Q: What does PBEsol+SOC give for FeCo₄Ni in No. 156?
A: The magnetization M is 1.59 μ_B/atom.

Q: What does AM05 give for LiTiRhPb in No. 216?
A: The calculated minimum vertical band gap is 1.379 eV.

Q: What does DFT (r2SCAN) give for Ag2InGaSe2Te2 in C2 (+2% biaxial strain in the (001) plane)?
A: The energy relative to the unstrained structure is 5.376 meV/atom and the mean in-plane stress σ∥ (positive = tensile) is 1.458 GPa.

Q: What does DFT (PBEsol) give for BTaO₄ in No. 216?
A: The E_form is -2.63 eV atom⁻¹.

Task: estimate the DFT (r2SCAN) result for Sr₂CaSnSe₄ in No. 10.
Answer: calculated electronic band gap 2.07 eV

Q: What does DFT (PBEsol) give for In₄NSb₃ in No. 25?
A: The average DOS within approximately ±0.4 eV of the Fermi level is 0.199 states/eV per atom.

Task: estimate the WC result for Mg₄RhZn in No. 123.
Answer: average DOS within approximately ±0.2 eV of the Fermi level 0.328 states/eV per atom

Q: What does DFT (PBEsol) give for La₃Bi₂S in No. 71?
A: The E_form is -1.38 eV atom⁻¹.

Q: What does DFT (PBEsol) give for SrZrPt2 in P4/mmm?
A: The volume is 21.2 A^3/atom.

Q: What does hybrid DFT (HSE06) give for MgPbTi₂O₆ in No. 25?
A: The calculated minimum vertical band gap is 4.370 eV.

Task: estimate the DFT (r2SCAN) result for NaLiCdO2 in C2/m (+2.25% biaxial strain in the (001) plane, other dimensions held).
Answer: mean in-plane stress σ∥ (positive = tensile) 3.686 GPa

Task: estimate the rVV10 result for PdPtS₄Cl₄ in No. 2.
Answer: volume 21.3 A^3/atom

Q: What does hybrid DFT (HSE06) give for Ga₃NPSb in No. 156 (+2.25% shear strain between [0001] and [11-20])?
A: The calculated electronic band gap is 0.00 eV.

Task: estimate the PET-MAD-S 1.6+D3(BJ) (machine-learned potential) result for CsSrH₂F in No. 123 (remark: without LO-TO splitting).
Answer: highest-frequency Γ mode without LO–TO splitting 1092 1/cm

Task: estimate the vdW-DF2 result for CuGe₂As₃ in No. 44.
Answer: E_form -0.04 eV atom⁻¹

Task: estimate the DFT (PBEsol) result for HfZrSc₂Ga₄Sb₄ in No. 107.
Answer: E_form -0.49 eV atom⁻¹

Q: What does hybrid DFT (HSE06) give for SrLa₂TiO₆ in No. 12?
A: The E_form is -3.29 eV atom⁻¹.

Task: estimate the DFT (r2SCAN) result for Na₂AuPO₄ in No. 121 (remark: without LO-TO splitting).
Answer: highest-frequency Γ mode without LO–TO splitting 984 1/cm

Task: estimate the DFT (r2SCAN) result for SnSi₂O₆ in No. 46.
Answer: Sn–neighbour distance averaged over the 4 closest atoms 1.930 Å

Task: estimate the DFT (r2SCAN) result for Hg2Zn2S3Te in P3m1 (remark: without LO-TO splitting).
Answer: highest-frequency Γ mode without LO–TO splitting 319 1/cm

Q: What does DFT (r2SCAN) give for YCu₄Zn₂ in No. 139 (+2.25% biaxial strain in the (001) plane, other dimensions held) (remark: doubtful: two programs disagree under PBEsol)?
A: The energy relative to the unstrained structure is 11.63 meV/atom.

Q: What does HSE06+BSE give for rutile-type MgH₂?
A: The binding energy of the lowest Q = 0 exciton is 0.635 eV, the photon energy of the first optically allowed exciton resonance is 5.169 eV and the RI at 589 nm (incl. excitons) is 2.161.
When it is measured, the refractive index is 1.96 (alpha, rutile type, at 589.3 nm, along c, optical measurement).

Q: What does SOGGA give for CsKIn₂O₂ in No. 8?
A: The conduction-band effective mass is 0.46 m0.

Task: estimate the DFT (r2SCAN) result for Zr₂Mo₃Al in No. 166 (on the lattice of Zr2V3Al).
Answer: avg. NN distance rNN 2.719 Å and avg. NN distance at the Mo site (12 neighbors) 2.846 Å